Simulation summary

formula & symmetry & theory & remark & formation energy per atom [eV atom⁻¹] & experiment \\
\hline
Ga$_3$Al$_3$N$_5$P & Cm & PBE+D4 & - & -0.84 & - \\
MgZn$_2$S$_3$ & P3m1 & DFT (LDA) & - & -1.09 & - \\
CsCl-type AlRh & - & PET-OMat-S (machine-learned potential) & - & -1.09 & formation enthalpy = -212.7 kJ/mol, or -1.102 eV/atom (powder, direct synthesis calorimetry) \\
CoIrNi2Si4 & Pm & SevenNet-l3i5 (machine-learned potential) & - & -0.58 & - \\
RhCo & P3m1 & SevenNet-l3i5 (machine-learned potential) & - & 0.06 & - \\
Cu$_2$MgSiO$_4$ & P-3m1 & optB88-vdW & doubtful: it includes the strain energy of another functional's geometry & -1.57 & - \\
GaSb & R-3m & PBE+D3(BJ) & doubtful: it includes the strain energy of another functional's geometry & 0.15 & GaSb (F-43m): formation enthalpy = -41.9 kJ/mol, or -0.217 eV per atom \\
awaruite (FeNi$_3$) & - & SevenNet-0 (machine-learned potential) & - & -0.04 & - \\
MgHfTiO5 & Amm2 & DFT-r2SCAN & doubtful: it includes the strain energy of another functional's geometry & -3.40 & - \\
BaSrP4O12 & P2/m & DFT-PBEsol & - & -2.39 & - \\
Pb$_3$SnTi$_2$O$_9$ & Pmm2 & DFT-PBE & - & -2.02 & - \\
In$_2$NP & R3m & DFT-PBEsol & - & 0.06 & - \\